{"formula": "YFe2Al2", "sg": "I4/mmm, #139", "xc": "DFT (PBEsol)", "remark": "without LO-TO splitting", "ω_max(Γ) [cm⁻¹]": 347}
{"formula": "GaVO4", "sg": "C2/m", "xc": "CHGNet 0.3.0+D3(BJ) (machine-learned potential)", "remark": "without LO-TO splitting", "ω_max(Γ) [cm⁻¹]": 919}
{"formula": "NbV3Rh12", "sg": "Im-3m, #229", "xc": "PET-MAD-S 1.6 (machine-learned potential)", "remark": "without LO-TO splitting", "ω_max(Γ) [cm⁻¹]": 250}
{"formula": "K3GaH2F4", "sg": "C2/m, #12", "xc": "PET-MAD-S 1.6 (machine-learned potential)", "remark": "without LO-TO splitting", "ω_max(Γ) [cm⁻¹]": 1785}
{"formula": "PtNi3Ge2", "sg": "P3m1, #156", "xc": "PET-OMat-S (machine-learned potential)", "remark": "without LO-TO splitting", "ω_max(Γ) [cm⁻¹]": 283}
{"formula": "Hf2SnV2Te10", "sg": "P-3m1", "xc": "rVV10", "remark": "without LO-TO splitting", "ω_max(Γ) [cm⁻¹]": 219}
{"formula": "Ni3CdAl2", "sg": "P4/mmm", "xc": "PET-OMat-S (machine-learned potential)", "remark": "without LO-TO splitting", "ω_max(Γ) [cm⁻¹]": 334}
{"formula": "Ta3Co7MoAl", "sg": "P3m1, #156", "xc": "PET-OMat-S (machine-learned potential)", "remark": "without LO-TO splitting", "ω_max(Γ) [cm⁻¹]": 366}
{"formula": "CaZn2Ga", "sg": "R-3m", "xc": "DFT (PBEsol)", "remark": "without LO-TO splitting", "ω_max(Γ) [cm⁻¹]": 211}
{"formula": "CoPtFe5", "sg": "R3m, #160", "xc": "MACE-MPA-0 (machine-learned potential)", "remark": "without LO-TO splitting", "ω_max(Γ) [cm⁻¹]": 201}
{"formula": "Hf3Pd2Sn3", "sg": "P-62m, #189", "xc": "PET-MAD-S 1.6 (machine-learned potential)", "remark": "without LO-TO splitting", "ω_max(Γ) [cm⁻¹]": 190}
{"formula": "GeH3Cl", "sg": "Cmc21, #36", "case": "at 1 gigapascals", "xc": "rVV10", "remark": "without LO-TO splitting", "ω_max(Γ) [cm⁻¹]": 2156}
{"formula": "Y4Li2InGa", "sg": "R-3m, #166", "xc": "PET-OMat-S (machine-learned potential)", "remark": "without LO-TO splitting", "ω_max(Γ) [cm⁻¹]": 301}
{"formula": "Au3Sn", "sg": "Pmmn, #59", "xc": "DFT (PBEsol)", "remark": "without LO-TO splitting", "ω_max(Γ) [cm⁻¹]": 137}
{"formula": "LiAg2", "sg": "Fd-3m", "xc": "DFT (PBEsol)", "remark": "without LO-TO splitting", "ω_max(Γ) [cm⁻¹]": 261}
{"formula": "Nb6Mo5Co", "sg": "Immm, #71", "xc": "PET-OMat-S (machine-learned potential)", "remark": "without LO-TO splitting", "ω_max(Γ) [cm⁻¹]": 246}
{"formula": "Mo2CrMn", "sg": "Fm-3m, #225", "xc": "SevenNet-l3i5 (machine-learned potential)", "remark": "without LO-TO splitting", "ω_max(Γ) [cm⁻¹]": 247}
{"formula": "CaZrN2", "sg": "R-3m", "xc": "DFT (PBEsol)", "remark": "without LO-TO splitting", "ω_max(Γ) [cm⁻¹]": 603}
{"formula": "Mg2GeO4", "sg": "P-3m1, #164", "xc": "rigid-ion Morse (force field)", "remark": "without LO-TO splitting", "ω_max(Γ) [cm⁻¹]": 883, "measured": "Mg2GeO4 (Fd-3m): highest zone-centre phonon = 777 cm⁻¹ (powder, Raman)"}
{"formula": "CsNa2BiSe4", "sg": "I-42m, #121", "xc": "DFT (r2SCAN)", "remark": "without LO-TO splitting", "ω_max(Γ) [cm⁻¹]": 209}
{"formula": "Co4AgAl5", "sg": "P4/mmm, #123", "xc": "DFT (PBEsol)", "remark": "without LO-TO splitting", "ω_max(Γ) [cm⁻¹]": 409}
{"formula": "Hg2Zn5Se7", "sg": "I-4m2, #119", "xc": "Stillinger-Weber (force field)", "remark": "without LO-TO splitting", "ω_max(Γ) [cm⁻¹]": 332}
{"formula": "Na2CdSiS4", "sg": "I-42m, #121", "xc": "PET-MAD-S 1.6 (machine-learned potential)", "remark": "without LO-TO splitting", "ω_max(Γ) [cm⁻¹]": 519}
{"formula": "InGa3N3As", "sg": "R3m, #160", "xc": "PET-OMAD-S (machine-learned potential)", "remark": "without LO-TO splitting", "ω_max(Γ) [cm⁻¹]": 665}
{"formula": "HgF", "sg": "I4/mmm", "xc": "rev-vdW-DF2", "remark": "without LO-TO splitting", "ω_max(Γ) [cm⁻¹]": 334}
{"formula": "Li3N", "sg": "P6/mmm", "case": "+2.4% biaxial strain in the (0001) plane", "xc": "DFT (PBEsol)", "remark": "without LO-TO splitting", "ω_max(Γ) [cm⁻¹]": 698}
{"formula": "Cu2Au3Sb", "sg": "Cmmm, #65", "xc": "DFT (PBEsol)", "remark": "without LO-TO splitting", "ω_max(Γ) [cm⁻¹]": 152}
{"formula": "Sr2CuO2ClI", "sg": "I4mm, #107", "xc": "PET-OMat-S (machine-learned potential)", "remark": "without LO-TO splitting", "ω_max(Γ) [cm⁻¹]": 456}
{"formula": "Sc5Ru4In", "sg": "P4/mmm, #123", "xc": "PET-OMat-S (machine-learned potential)", "remark": "without LO-TO splitting", "ω_max(Γ) [cm⁻¹]": 291}
{"formula": "In3Al2N2As3", "sg": "Imm2, #44", "xc": "PET-MAD-S 1.6+D3(BJ) (machine-learned potential)", "remark": "without LO-TO splitting", "ω_max(Γ) [cm⁻¹]": 503}
{"formula": "Ag2ZnSiSe2Te2", "sg": "C2", "xc": "PET-OMAD-S+D3(BJ) (machine-learned potential)", "remark": "without LO-TO splitting", "ω_max(Γ) [cm⁻¹]": 397}
{"formula": "Fe6AlSi", "sg": "P-6m2, #187", "xc": "PET-OMat-S (machine-learned potential)", "remark": "without LO-TO splitting", "ω_max(Γ) [cm⁻¹]": 373}